DFT results

Ti2AlB6 in P6/mmm, #191 by DFT (r2SCAN) => magnetic moment 0.00 Bohr magnetons per atom
V5SiB2 in I4/mcm by DFT (r2SCAN) => E_form -0.76 eV/atom
Ti2Si3 in Fmmm, #69 by DFT (PBEsol) => bulk elastic modulus 143 GPa
CuHg2AlTe4 in I-4 by r2SCAN+rVV10 => theoretical density 6.81 g cm⁻³, E_hull (compound itself excluded from the hull) -5 meV per atom, E_coh 2.71 eV/atom
CaIrSn2 in Cmcm, #63, (010) slab by DFT (r2SCAN) => surface energy 0.74 J/m²
Ba2IrO4 in I4/mmm, #139 by DFT (r2SCAN) (remark: the magnetic order is undecided) => largest local moment 0.41 Bohr magnetons, magnetization 0.10 T, magnitude of the spin polarisation P at the Fermi energy 35 %, ferromagnetic stabilization energy relative to the lowest competing magnetic order 0.0 meV per magnetic atom; vs observed: ordered moment = 0.34 μB (for Ir, muon spin rotation)
Y3Zr2N4 in C2/m, #12, rich: N by DFT (r2SCAN) => surface energy of the most stable facet and termination in the N-rich limit 1.26 J/m², Φ (lowest-energy face, lowest-energy termination, N-rich limit) 2.71 eV
AgCuCdGeSe4 in I-4 by r2SCAN+rVV10 => magnetic moment 0.00 Bohr magnetons per atom
HfTi3N4 in Cmmm, #65 by DFT (r2SCAN) => E_form -1.92 eV/atom
SrTbF5 in C2/c, #15 by DFT (r2SCAN) => E_form -4.41 eV/atom
KNaLaNbO5 in P4/nmm, #129 by DFT (r2SCAN) => degree of elongation of the equilibrium particle shape 1, Wulff shape flatness 1.109, Wulff area fraction of the main facet family 54 %, surface energy weighted by Wulff facet area fractions 0.65 J/m², E_form (5 nm NP) -2.850 eV/atom, degree of sphericity of the equilibrium crystal habit 0.93
Hf3Si in P4_2/n, #86, carbon interstitial by DFT (r2SCAN) => interstitial carbon binding energy 0.56 eV, effective volume of one added carbon atom 3.5 Å3, ΔM_tot of the cell on adding one C atom 0.00 Bohr magnetons
BaAgSeF in P4/nmm by r2SCAN+rVV10 => G 26 GPa, modulus of elasticity in tension 67 GPa
YMg4Ga2 in Cmmm by DFT (r2SCAN) => bulk elastic modulus 54 GPa
Cu2MgIn2S5 in I-42d by DFT (r2SCAN) => theoretical density 4.20 g cm⁻³, E_hull (compound itself excluded from the hull) 12 meV per atom, E_coh 3.73 eV/atom
sodium triniobate (NaNb3O8) in P2_1/m, #11, no spin by DFT (r2SCAN) => cell volume per atom 15.5 Å3/atom; vs observed: NaNb3O8 (Pmmn): volume = 14.05 Å³/atom (diffraction)
GeSiO4 in P3_121, #152, chlorine interstitial by the study of a defect (r2SCAN, against HSE06's band edges) => energy of formation of the defect with the Fermi energy at the gap centre, in the growth limit that favours it 3.72 eV, Cl_i formation energy (EF at midgap, elemental Cl reference) 2.52 eV
K3BP2 in C2/c, #15 by r2SCAN+rVV10 => bulk elastic modulus 22 GPa
K2CdTe2 in Ibam, #72, (130) slab by r2SCAN+rVV10 => surface energy 0.29 J/m²
Pt2Tl3 in R-3c, #167 by DFT (r2SCAN) => G 13 GPa, modulus of elasticity in tension 37 GPa
LaAuZnAs2 in Cm, #8 by r2SCAN+rVV10 => cell volume per atom 22.2 Å3/atom
Ca3Cu4 in Immm, #71 by DFT (r2SCAN) => cell volume per atom 21.8 Å3/atom
dimolybdenum trioxide (Mo2O3) in R-3c, #167, (0001) slab by r2SCAN+U => surface energy 1.52 J/m²
Ag2MgSiSe4 in Pc, #7, (010) slab by r2SCAN+rVV10 => surface energy 0.37 J/m²
LaMgPd in P-62m, #189, neutral vacant lanthanum site by DFT (r2SCAN) => change in net magnetic moment per vacancy 0.00 Bohr magnetons
ScRhIn in P-62m, #189 by r2SCAN+rVV10 => cell volume per atom 18.4 Å3/atom
Zn2GeSe4 in I-4, #82 by hybrid DFT (HSE06) => calculated lowest direct bandgap 2.01 eV, calculated band gap with SOC 1.87 eV
InSbSe in C2/m, #12, (100) slab by r2SCAN+rVV10 => surface energy 0.16 J/m²
Ba3Pb2S7 in P2_1/c, #14 by r2SCAN+rVV10 => cell volume per atom 29.4 Å3/atom
Nd2Ni2In in P4/mbm, #127, (301) slab, no spin by DFT (r2SCAN) => work function 3.14 eV
scheelite-type strontium molybdate(VI) by hybrid DFT (HSE06) => calculated lowest direct bandgap 5.25 eV
Ni2Sb3Te in Pm by DFT (r2SCAN) => calculated VBM–CBM gap 0.00 eV